Simulation summary

zinc-blende ZnS (F-43m), -1.5% biaxial strain in the (001) plane; Stillinger-Weber (force field); volume: 19.5 Å³/atom; vs measured: unstrained ZnS (F-43m): volume 20.51 Å³/atom (diffraction)
Zr2Ag (I4/mmm), +1.5% biaxial strain in the (001) plane; EAM (force field) (remark: doubtful: it relaxed to a cell whose proportions differ from the given one's by over 8%); volume: 21.4 Å³/atom; vs measured: unstrained Zr2Ag (I4/mmm): volume 21.08 Å³/atom (diffraction)
bcc potassium, at 6 GPa; r²SCAN+rVV10; density of states within about 0.2 eV of the Fermi level: 0.651 states/eV per atom; mean Fermi velocity: 7.895 10⁵ m/s
cadmium telluride (CdTe); GW (G₀W₀@PBEsol); calculated smallest direct gap: 1.336 eV; vs measured: band gap 1.44 eV (cubic, direct)
HfNbC2 (P4/mmm); PET-OMAD-S (machine-learned potential); transverse speed of sound in a polycrystal: 3.885 km/s; elastic Debye temperature: 567.0 K
rock-salt zirconium nitride (Fm-3m), at 16 GPa; GGA-PBE; volume: 11.6 Å³/atom; vs measured: ZrN (Fm-3m) at ambient pressure: volume 11.99 Å³/atom (diffraction)
tetragonal silicon disulfide (I-42d), -3% biaxial strain in the (001) plane; PET-OMat-S (machine-learned potential); energy relative to the unstrained cell: 3.091 meV/atom; mean in-plane stress, positive in tension: -0.723 GPa
wurtzite boron nitride, -3.6% biaxial strain in the (10-10) plane, other dimensions held; non-SCC DFTB (tight binding); calculated band gap: 8.62 eV; vs measured: unstrained BN (hexagonal, P63/mmc): band gap 5.9 eV (direct)
cobalt ditelluride (CoTe2) (Pnnm); GGA-PBEsol; density of states within about 0.2 eV of the Fermi level: 0.836 states/eV per atom; spin polarisation near the Fermi level: -5.20 %; largest spin moment on one atom: 0.294 μB
Mo3 Ta1 (P4/mmm); PET-OMAD-S (machine-learned potential); bulk modulus: 239 GPa
scandium bismuthide (ScBi) (Fm-3m), on the lattice of ScSb; GGA-PBEsol; bulk modulus: 86 GPa
In2AlAs2Sb (I-4m2); GGA-PBEsol; formation energy: -0.18 eV/atom
Al2 Li3 (R-3m), on the lattice of Li3In2; GGA-PBEsol; resistivity from phonons at 300 K (in the basal plane): 16.60 μΩ cm; resistivity from phonons at 300 K (along c): 20.19 μΩ cm; electron-phonon coupling constant λ: 0.361; electrons' mean free path at 300 K: 10.91 nm
α-molybdenum diboride; PBE+rVV10L; volume: 8.8 Å³/atom; vs measured: volume 8.14 Å³/atom (diffraction)
Be1 S1 Se4 (I-4); GGA-PBEsol; lowest optical phonon at the zone centre (negative if imaginary): -44.06 cm⁻¹
rutile tin dioxide, -1% biaxial strain in the (001) plane; GGA-PBEsol (remark: without LO-TO splitting); highest zone-center phonon frequency: 752 cm-1; vs measured: unstrained SnO2 (rutile, P42/mnm): highest zone-centre phonon 776 cm⁻¹ (B2g Raman)